{"compound": "orthorhombic BaSr2As2", "space_group": "Pnma", "method": "r2SCAN meta-GGA", "volume [Å³/atom]": 34.3}
{"compound": "tetragonal BaNiSi2O6", "space_group": "I4/mmm", "method": "r2SCAN+U", "volume [Å³/atom]": 13.6}
{"compound": "Ag2CoBr4", "space_group": "I-42m", "method": "r2SCAN+rVV10", "volume [Å³/atom]": 29.0}
{"compound": "triclinic LiV4O8", "space_group": "P1", "method": "r2SCAN+U", "volume [Å³/atom]": 9.4}
{"compound": "trigonal PbMg2I6", "space_group": "P-31m", "method": "r2SCAN+rVV10", "volume [Å³/atom]": 37.5}
{"compound": "tetragonal Mn5Fe2Ir9", "space_group": "I4/mmm", "method": "r2SCAN meta-GGA", "volume [Å³/atom]": 13.6}
{"compound": "chalcopyrite lithium indium ditelluride", "space_group": "I-42d", "method": "HSEsol", "volume [Å³/atom]": 32.4}
{"compound": "SnCl2", "space_group": "P31m", "observed": "SnCl2 (Pnma): volume = 26.49 Å³/atom (diffraction)", "method": "r2SCAN+rVV10", "volume [Å³/atom]": 26.0}
{"compound": "trigonal cesium nonachlorodibismuthate", "method": "DFT (PBE)", "volume [Å³/atom]": 37.2}
{"compound": "La2MgSi2", "space_group": "P4/mbm", "method": "r2SCAN meta-GGA", "volume [Å³/atom]": 25.5}
{"compound": "NaRuF4", "space_group": "Fdd2", "method": "r2SCAN meta-GGA", "volume [Å³/atom]": 12.9}
{"compound": "rhombohedral Ta2VC2", "space_group": "R3m", "method": "r2SCAN meta-GGA", "volume [Å³/atom]": 11.9}
{"compound": "rhombohedral Sc5Ta3N6", "space_group": "R-3m", "method": "r2SCAN meta-GGA", "volume [Å³/atom]": 12.3}
{"compound": "MnZrO3", "space_group": "R3c", "method": "r2SCAN+U", "volume [Å³/atom]": 12.2}
{"compound": "chalcopyrite magnesium germanium diphosphide", "method": "r2SCAN+rVV10", "volume [Å³/atom]": 21.9}
{"compound": "Cu4SiAs2P6", "space_group": "C2/c", "method": "HSE06 hybrid DFT", "volume [Å³/atom]": 17.3}
{"compound": "rhombohedral Pa2Ru3Si", "space_group": "R-3m", "method": "r2SCAN meta-GGA", "volume [Å³/atom]": 17.1}
{"compound": "orthorhombic NaV3O6", "space_group": "Cmcm", "method": "r2SCAN+U", "volume [Å³/atom]": 12.7}
{"compound": "rhombohedral NaNiSe2", "space_group": "R-3m", "method": "r2SCAN+rVV10", "volume [Å³/atom]": 19.3}
{"compound": "monoclinic Ca2LaNbO6", "space_group": "P21", "method": "r2SCAN meta-GGA", "volume [Å³/atom]": 13.6}
{"compound": "Y2FeSi2", "space_group": "C2/m", "method": "r2SCAN meta-GGA", "volume [Å³/atom]": 19.5}
{"compound": "Ta5WSe3", "space_group": "Pmmn", "method": "r2SCAN meta-GGA", "volume [Å³/atom]": 19.4}
{"compound": "orthorhombic Na2CdCl4", "space_group": "Cmmm", "method": "r2SCAN+rVV10", "volume [Å³/atom]": 24.2}
{"compound": "orthorhombic RbDyZnTe3", "space_group": "Cmcm", "method": "r2SCAN meta-GGA", "volume [Å³/atom]": 35.0}